## cubic SnC7 (P-43m, #215), fixed GeC7 cell
PBE+D3(BJ) results
calculated minimum direct energy gap: 1.358 eV

## cubic InAgAuPd (F-43m, #216), (111) in-plane biaxial strain of -0.75%
LDA (VWN) results
electronic density of states near the Fermi level (within about 0.2 eV): 0.312 states/eV per atom
average Fermi velocity: 11.76 10⁵ m/s

## orthorhombic AgNaS (Pnma, #62), at a pressure of 8 GPa
HSE06+D3(BJ) results
calculated energy band gap: 1.29 eV

## rock-salt MgTe
GGA-PBE results
mass per unit volume: 4.736 g/cm^3
average nearest-neighbor distance: 2.986 Å
a: 5.973 Å
avg. NN distance at the Te site (6 neighbors): 2.986 Å
observed: MgTe (phase not stated): density 3.86 g/cm³

## FeSeS (Pmn21), -1.2% biaxial strain in the (100) plane
GGA-PBEsol results
remark: without LO-TO splitting
highest-frequency Γ mode without LO–TO splitting: 431 cm⁻¹

## cubic PtIr3 (Pm-3m, #221)
MACE-MPA-0 (machine-learned potential) results
B0: 376 GPa

## rock-salt MgS, -0.5% strain applied along the [001] axis
SevenNet-l3i5 (machine-learned potential) results
cell volume per atom: 17.8 A^3/atom
observed: unstrained MgS (Fm-3m): volume 17.61 Å³/atom (diffraction)

## rhombohedral MnS (R-3m, #166), (10-10) in-plane biaxial strain of -1.5%
CHGNet 0.3.0 (machine-learned potential) results
E_strain: 2.677 meV per atom
mean in-plane normal stress in the tension-positive convention: -1.276 GPa

## Zn2Sn3O8 (C2/m), at 3 GPa
PBE+D3(BJ) results
calculated minimum direct energy gap: 1.263 eV

## NbP (P-6m2), +0.75% biaxial strain in the (0001) plane
MS2 results
electronic density of states near the Fermi level (within about 0.2 eV): 0.224 states/eV per atom
average Fermi velocity: 3.488 10⁵ m/s

## hexagonal Pt5La (P6/mmm, #191), -1.6% strain applied along the [1-100] axis
r²SCAN results
remark: doubtful
electronic density of states near the Fermi level (within about 0.2 eV): 0.682 states/eV per atom

## orthorhombic GaB2N3 (Fmm2, #42)
rVV10 results
heat of formation: -0.84 eV/atom